DFT-LDA gives Bi2GeIn2 (C2/m) (fixed In2SnBi2 cell) (remark: doubtful) a density of states N(E) averaged over approximately EF ± 0.2 eV of 0.382 states/eV per atom. HISS predicts that MoZnInF6 (P312) has a theoretical band gap of 4.47 eV. GGA-PBEsol gives the V-Pt compound V5Pt (Cmmm) a Debye temperature from elastic constants of 411.6 K. GGA-PBEsol gives VWIrPt (Pmmm) a lowest zone-centre optic mode frequency (negative when imaginary) of 88.81 1/cm, a λe-ph of 0.356 and an electronic mean free path at T = 300 K of 9.361 nm. HSE06 hybrid DFT predicts that the La-Nb-Al compound LaNb2Al4 (I4/mmm) has a theoretical band gap of 0.00 eV. HSE06 hybrid DFT predicts that the barium tin fluoride BaSnF6 (Fm-3m) has a mean atomic volume of 23.7 Å³ per atom. GGA-PBEsol predicts that Cl2Cs4I3Tl (P1) (remark: doubtful) has a CBM effective mass of 1.25 m0. PET-OMAD-S (machine-learned potential) predicts that wurtzite AlP has a bulk elastic modulus of 82 GPa. Experimentally, AlP (F-43m) has a bulk modulus of 95 GPa. PET-MAD-S 1.6 (machine-learned potential) gives the cesium copper carbide CsCuC2 (P42/mmc) a formation enthalpy of 0.17 eV/atom. r2SCAN meta-GGA gives Al4As2InN3 (R3m) a lowest zone-centre optic mode frequency (negative when imaginary) of 48.78 1/cm. GGA-PBEsol predicts that the zinc aluminum selenide ZnAl2Se4 (P-42m) (uniaxial strain ε = +1.5% along [110]) has a lowest zone-centre optic mode frequency (negative when imaginary) of 77.69 1/cm, a mean electronic dielectric constant ε∞ of 6.644 and a long-wavelength index of refraction (isotropic average) of 2.578. DFT-LDA predicts that Al5BN6 (P31m) (+3% uniaxial strain along [0001], other dimensions held) has a theoretical band gap of 4.41 eV. B1WC gives marcasite FeS2 (Pnnm) a theoretical Eg (direct) of 2.823 eV. HISS predicts that the titanium tungsten molybdenum silicide TiW2MoSi8 (Cmmm) has a theoretical band gap of 0.00 eV. PET-OMat-S (machine-learned potential) gives NbWB2 (Pmc21) a formation enthalpy of -0.57 eV/atom. GGA-PBEsol predicts that the yttrium ruthenium silicide Y2RuSi (Amm2) has an aggregate shear-wave velocity VS of 2.344 km s⁻¹ and a Debye temperature from elastic constants of 283.1 K. r2SCAN+D3(BJ) predicts that the titanium zirconium tin sulfide TiZrSnS6 (Cm) (+1.6% (001) biaxial strain, out-of-plane dimension fixed) has an average distance from each atom to its closest neighbor of 2.481 Å, a shortest Sn–neighbor distance in the first coordination shell of 2.542 Å and a distance from tin to the furthest atom in its first coordination sphere of 2.647 Å. r2SCAN meta-GGA predicts that Pt (I4/mmm) has an a-axis length of 3.377 Å, a unit cell dimension c of 2.713 Å, a crystallographic density Dx of 20.94 g cm⁻³ and an average distance from each atom to its closest neighbor of 2.713 Å. In experiments on Pt (Fm-3m), the density is 21.4 g/cm³ (at STP). PET-MAD-S 1.6 (machine-learned potential) predicts that the cesium zinc thallium chloride CsZnTlCl4 (I4mm) has a lowest zone-centre optic mode frequency (negative when imaginary) of 23.18 1/cm. MACE-MPA-0 (machine-learned potential) predicts that LaZnN (P42/mmc) has a mean atomic volume of 17.8 Å³ per atom. GFN1-xTB (tight binding) predicts that In3AlNP3 (Cm) (remark: without LO-TO splitting) has a maximum zone-center phonon frequency (no LO-TO splitting) of 394 1/cm. OFR2 predicts that Sr2GaTaO6 (C2/m) has a mean atomic volume of 12.2 Å³ per atom. In experiments on Sr2GaTaO6 (I4/m), the volume is 12.27 Å³/atom (298 K, diffraction). SOGGA gives Ag2CdSe3SiTe (Cm) a lowest zone-centre optic mode frequency (negative when imaginary) of 20.19 1/cm. GGA-PBEsol predicts that AuSbO4 (I-4) has a mean atomic volume of 15.2 Å³ per atom.